Simulation summary

We ran PBE on TiMoC (I$\bar{4}$m2) and found that its volume is 13 Å³/atom.
We ran PBE+D3(BJ) on CdHg$_{3}$I$_{8}$ (Pmm2) and found that its volume is 40 Å³/atom.
We ran EAM (force field) on hcp Al (P6$_{3}$/mmc) and found that its volume is 17 Å³/atom. Experiment gives Al (Fm-3m) a volume of 16.41 Å³/atom (diffraction).
We ran PET-OMAD-S (machine-learned potential) on monoclinic Al4GaInP6 (Cm) and found that its volume is 21 Å³/atom.
We ran PET-OMAD-S (machine-learned potential) on Al$_{2}$AsSb (P3m1) and found that its volume is 26 Å³/atom.
We ran PBEsol on Ti$_{5}$NiPd$_{2}$Si$_{8}$ (Pm) and found that its volume is 14 Å³/atom.
We ran PBE on beta-cristobalite SiO$_{2}$ (I$\bar{4}$2d) and found that its volume is 16 Å³/atom. Experimentally, SiO2 (P3221) has a volume of 12.55 Å³/atom (diffraction).
We ran PBE+D2 on AlInN2 (P-4m2) and found that its volume is 13 Å³/atom.